First-principles data

## UGeSe (space group #139), +1.5% [001] uniaxial strain
LDA results
net spin moment: 0.60 μB per atom

## InFe$_{7}$CN (space group #129)
SCAN+rVV10 results
net spin moment: 1.66 μB per atom

## Co2Pt2Cu3 (space group C2/m), -0.75% biaxial strain in the (001) plane
HSE03 results
net spin moment: 0.68 μB per atom

## VSTe (space group R-3m)
rev-vdW-DF2 results
net spin moment: 0.30 μB per atom

## AsNi$_{2}$GaO$_{6}$ (space group #146)
PBEsol results
net spin moment: 0.00 μB per atom

## Co$_{2}$MnCrZr$_{2}$ (space group #63), biaxial ε$_{∥}$ = +3%, (100) plane
HSE06 results
remark: doubtful: it relaxed to a cell whose proportions differ from the given one's by over 8%
net spin moment: 1.53 μB per atom

## Pd$_{9}$MnW$_{2}$ (space group #123)
PBEsol results
net spin moment: 0.48 μB per atom

## Fe (space group #225), +1% [111] uniaxial strain
rMS-RPBEl results
remark: doubtful
net spin moment: 2.68 μB per atom
measured: unstrained Fe (Im-3m): saturation moment per atom = 2.22 μB (magnetization)

## Mg$_{2}$EuGe$_{2}$ (space group #139)
LDA+U+SOC results
net spin moment: 1.41 μB per atom

## PtPd$_{2}$Co$_{2}$ (space group #107), keeping the Co$_{2}$Pd$_{2}$Ni lattice
r2SCAN results
net spin moment: 0.93 μB per atom

## ScCu2O4 (space group I41/a), on the lattice of GdCu2O4
r2SCAN results
net spin moment: 0.14 μB per atom

## PtCo3Ag3Cu (space group P-4m2)
OFR2 results
net spin moment: 0.71 μB per atom